Formula	Space group	System	Theory	Remark	Result	measured
mercury tin selenide HgSnSe	P3m1	-	DFT (r2SCAN)	-	calculated largest energy gap near the Fermi level 0.234 eV; calculated energy separation between the highest filled and lowest empty states 0.234 eV	-
Ge1 Si1 Sn2	P63mc	Sb replacing Sn (next to 1 Ge and 3 Sn), 1 in every 16 substituted	hybrid DFT (HSE06)	-	electronic DOS in a window of about ±0.4 eV centered on the Fermi energy 0.197 states/eV per atom	-
intermetallic IrPt4Ni5	P4/mmm	(110) facet, d_slab = 7.6 Å	PET-OMat-S (machine-learned potential)	-	specific surface energy 2.22 J m⁻²	-
intermetallic YNi2Zn4	P42/mnm	(001) facet, d_slab = 4.0 Å	DFT-LDA	-	vacuum work function 4.02 eV	-
yttrium scandium nitride YSc5N6	P4/mmm	Hf replacing Sc (site 2 of 3), 1 in every 20 substituted	MS1	doubtful: it includes the strain energy of another functional's geometry	energy of substitution -0.42 eV	-
AgCuAu2Sn2	Cmme	(010) surface, 6.6 Å film	DFT-LDA	-	vacuum work function 4.59 eV	-
intermetallic Mg2Au9	C2/m	(001) facet, d_slab = 18.7 Å	EAM (force field)	-	specific surface energy 1.28 J m⁻²	-
YbCrO3 orthochromite	-	-	DFT (PBEsol)	-	lattice constant b 7.408 Å	a = 5.489, b = 7.471, c = 5.183 Å (powder, X-ray diffraction, on the paper's own axes)
Ag1 Ga1 P2 S6	C2	freestanding sheet, 1-layer	rVV10	-	VBM depth below vacuum 5.99 eV	-
Al5 As3 Ga1 Sb3	P3m1	Si replacing As (next to 3 Al and 1 Ga), 1 in every 12 substituted	DFT (PBEsol)	-	energy of substitution 1.43 eV	-
yttrium palladium silicide YPd7Si2	I4/mmm	neutral Si-site vacancy, periodic cell with 30 atoms	DFT (r2SCAN)	-	average outward displacement of the defect's nearest neighbors -0.030 Å; largest host-atom relaxation distance 0.079 Å	-
Ca2PdIn	P4/mmm	neutral H interstitial, 32-atom cell	vdW-DF-cx	-	electronic DOS in a window of about ±0.4 eV centered on the Fermi energy 0.514 states/eV per atom	-
intermetallic La2Pd4Zn3Hg	C222	-	DFT (PBEsol)	-	cell volume per atom 19.5 Å³ per atom	-
zirconium gallium nitride Zr2GaN	R-3m	-	DFT (r2SCAN)	-	unit-cell parameter a 3.265 Å; lattice parameter c 20.88 Å; density 6.882 g/cm³; avg. NN distance r_NN 2.430 Å; mean interatomic distance between gallium and its 12 nearest neighbouring atoms 3.084 Å	-
Pt3Ge2Si2	C2/m	(001) surface, 5.0 Å film	r2SCAN+SOC	-	vacuum work function 4.83 eV	-
Ba2 H2 Te1	I4/mmm	(101) facet, d_slab = 12.4 Å	hybrid DFT (HSE06)	-	calculated E_g 2.30 eV	-
Sr2B2S5	P1	Sb substituting for S (site 5 of 5), 1 in 20	BEEF-vdW	-	calculated energy separation between the highest filled and lowest empty states 0.787 eV	-
BaAu3Bi3	P63/m	(0001) surface, 4.8 Å film	WC	doubtful	electronic DOS in a window of about ±0.2 eV centered on the Fermi energy 0.472 states/eV per atom	-
barium manganese iron arsenide BaMnFeAs2	I-4m2	(100) facet, d_slab = 7.9 Å	WC	-	vacuum work function 3.37 eV	-
Ni2AuInSb	P3m1	-	MACE-MPA-0 (machine-learned potential)	-	bulk modulus K 106 GPa	-
intermetallic ScPd2In7	I4/mmm	(100) facet, d_slab = 9.0 Å	DFT (r2SCAN)	-	vacuum work function 4.37 eV	-
B4 In1 P1 Sb4	I-4	neutral interstitial Sb, 30-atom supercell, elemental reference states	DFT-LDA	doubtful: it includes the strain energy of another functional's geometry	energy of formation 4.26 eV	-
CsPbBr3	Cmcm	Se substituting for Br (4-fold site), 1 in 18	r2SCAN-L	doubtful: it includes the strain energy of another functional's geometry	energy of substitution 2.43 eV	-
NbV2Mo3Si2	C2	-	hybrid DFT (HSE06)	-	cell volume per atom 14.1 Å³ per atom	-
yttrium copper silicide YCuSi	P-6m2	neutral Cu antisite on the Y site, 36-atom supercell, elemental reference states	hybrid DFT (HSE06)	doubtful: it includes the strain energy of another functional's geometry	energy of formation 3.99 eV	-
intermetallic Ca3Ag8Ga	Cm	neutral Ag-site vacancy (site 2 of 4), 36-atom supercell, elemental reference states	PET-OMAD-S (machine-learned potential)	-	energy of formation 1.08 eV	-
strontium iridium silicide SrIr2Si2	I4/mmm	neutral Ir-site vacancy, periodic cell with 25 atoms	mBEEF	-	electronic DOS in a window of about ±0.4 eV centered on the Fermi energy 0.287 states/eV per atom	-
Mg2CdSe3	Cc	P substituting for Se (site 2 of 3), 1 in 18	MACE-MPA-0 (machine-learned potential)	-	energy of substitution 1.72 eV	-
δ-GaSe	-	freestanding sheet, 1-layer	PBEsol+D3(BJ)	-	VBM depth below vacuum 5.92 eV	GaSe (P-6m2): ionisation energy 5.4 eV (ultraviolet photoemission in ultrahigh vacuum)
Cd2 Mg1 S2 Te1	Cm	-	PBE0-1/3	-	calculated E_g 3.23 eV	-
intermetallic MgSc4AgZn2	R-3m	(11-20) facet, d_slab = 9.6 Å	hybrid DFT (HSE06)	-	vacuum work function 3.88 eV	-
hafnium arsenide Hf2As	P31m	Pb replacing As (site 1 of 2), 1 in every 9 substituted	optB88-vdW	-	electronic DOS in a window of about ±0.4 eV centered on the Fermi energy 0.639 states/eV per atom	-